Computed values

VWN2 [Pmm2] / r2SCAN meta-GGA (remark: without LO-TO splitting) / maximum zone-center phonon frequency (no LO-TO splitting): 648 1/cm
Lu4Ir2AgAuC2 [I4/mmm] / DFT (PBEsol) (remark: without LO-TO splitting) / maximum zone-center phonon frequency (no LO-TO splitting): 1006 1/cm
LaCuSnS3 [P2_1/m], (001) plane strained biaxially by +2%, remaining dimensions unchanged / r2SCAN meta-GGA (remark: doubtful: it relaxed to a cell whose proportions differ from the given one's by over 8%; without LO-TO splitting) / maximum zone-center phonon frequency (no LO-TO splitting): 298 1/cm
TiIn3 [I4/mmm] / r2SCAN meta-GGA (remark: without LO-TO splitting) / maximum zone-center phonon frequency (no LO-TO splitting): 196 1/cm
MgCd2Se3 [Cmc21], +2% biaxial strain in the (001) plane / r2SCAN meta-GGA (remark: without LO-TO splitting) / maximum zone-center phonon frequency (no LO-TO splitting): 270 1/cm
sphalerite-type CdTe / bond-order (force field) (remark: without LO-TO splitting) / maximum zone-center phonon frequency (no LO-TO splitting): 184 1/cm [observed: highest zone-centre phonon 141 cm⁻¹ (Raman scattering)]
Mg2ZnSTe2 [Imm2] / r2SCAN meta-GGA (remark: without LO-TO splitting) / maximum zone-center phonon frequency (no LO-TO splitting): 324 1/cm
Ti2CuAl [Pmmm] / PET-OMAD-S (machine-learned potential) (remark: without LO-TO splitting) / maximum zone-center phonon frequency (no LO-TO splitting): 332 1/cm
LiIrTe2 [P-3m1], [11-20], [1-100] shear strain component = +6.75% / DFT-LDA (remark: without LO-TO splitting) / maximum zone-center phonon frequency (no LO-TO splitting): 341 1/cm
MgCd2HgSe4 [I-42m], +2.4% biaxial strain in the (001) plane / DFT (PBEsol) (remark: without LO-TO splitting) / maximum zone-center phonon frequency (no LO-TO splitting): 264 1/cm
L21 MnCo2Sb / SevenNet-l3i5 (machine-learned potential) (remark: without LO-TO splitting) / maximum zone-center phonon frequency (no LO-TO splitting): 213 1/cm
CV2 [P-3m1], uniaxial [11-20] strain of -2.4% / DFT (PBEsol) (remark: without LO-TO splitting) / maximum zone-center phonon frequency (no LO-TO splitting): 728 1/cm
TaSe2 [R-3m], (0001) plane strained biaxially by +3%, remaining dimensions unchanged / HSE06+D3(BJ) (remark: without LO-TO splitting) / maximum zone-center phonon frequency (no LO-TO splitting): 273 1/cm
Ni4MgSb [C2/m] / r2SCAN meta-GGA (remark: without LO-TO splitting) / maximum zone-center phonon frequency (no LO-TO splitting): 363 1/cm
Hg7Se6Te [R3m] / MACE-MPA-0 (machine-learned potential) (remark: without LO-TO splitting) / maximum zone-center phonon frequency (no LO-TO splitting): 158 1/cm
MgY3C [Pm-3m] / r2SCAN meta-GGA (remark: without LO-TO splitting) / maximum zone-center phonon frequency (no LO-TO splitting): 252 1/cm
Sr4ZnIn [P4/mmm] / HSE06 hybrid DFT (remark: without LO-TO splitting) / maximum zone-center phonon frequency (no LO-TO splitting): 114 1/cm
CaF2 [Fm-3m] / r2SCAN meta-GGA (remark: without LO-TO splitting) / maximum zone-center phonon frequency (no LO-TO splitting): 331 1/cm [observed: highest zone-centre phonon 320 cm⁻¹ (fluorite, Raman spectroscopy)]
BaS [P6_3/mmc] / r2SCAN meta-GGA (remark: without LO-TO splitting) / maximum zone-center phonon frequency (no LO-TO splitting): 254 1/cm [observed: BaS (Fm-3m): highest zone-centre phonon 150 cm⁻¹ (infrared reflection TO mode)]
HfV2N [P4/nmm] / DFT (PBEsol) (remark: without LO-TO splitting) / maximum zone-center phonon frequency (no LO-TO splitting): 548 1/cm
NaAlMo2O8 [P-3m1] / LC-ωPBE (remark: without LO-TO splitting) / maximum zone-center phonon frequency (no LO-TO splitting): 1066 1/cm
LiAlSe2 [R-3m] / DFT (PBEsol) (remark: without LO-TO splitting) / maximum zone-center phonon frequency (no LO-TO splitting): 405 1/cm
Nd3SiN [Pm-3m] / MACE-MPA-0 (machine-learned potential) (remark: without LO-TO splitting) / maximum zone-center phonon frequency (no LO-TO splitting): 294 1/cm
CdZnSnSe4 [I-4] / MACE-MPA-0 (machine-learned potential) (remark: without LO-TO splitting) / maximum zone-center phonon frequency (no LO-TO splitting): 211 1/cm
IrRhPt10 [I4/mmm], pressure: 1.5 GPa / r2SCAN meta-GGA (remark: without LO-TO splitting) / maximum zone-center phonon frequency (no LO-TO splitting): 206 1/cm
Na2LiSbS4 [P-42m] / DFT (PBEsol) (remark: without LO-TO splitting) / maximum zone-center phonon frequency (no LO-TO splitting): 408 1/cm
Pd2AuSn [Fm-3m] / SevenNet-0 (machine-learned potential) (remark: without LO-TO splitting) / maximum zone-center phonon frequency (no LO-TO splitting): 109 1/cm
BeZn3SeTe3 [Cm] / r2SCAN meta-GGA (remark: without LO-TO splitting) / maximum zone-center phonon frequency (no LO-TO splitting): 434 1/cm
stannite Ag2ZnSnS4, +1% biaxial strain parallel to (001) / HSE06 hybrid DFT (remark: without LO-TO splitting) / maximum zone-center phonon frequency (no LO-TO splitting): 339 1/cm
L12 Pt3Sn [Pm-3m] / vdW-DF-C09 (remark: without LO-TO splitting) / maximum zone-center phonon frequency (no LO-TO splitting): 180 1/cm
La2InGa3Al4 [Amm2] / r2SCAN meta-GGA (remark: without LO-TO splitting) / maximum zone-center phonon frequency (no LO-TO splitting): 287 1/cm
Cs2AuCl [Fm-3m] / DFT-LDA (remark: without LO-TO splitting) / maximum zone-center phonon frequency (no LO-TO splitting): 104 1/cm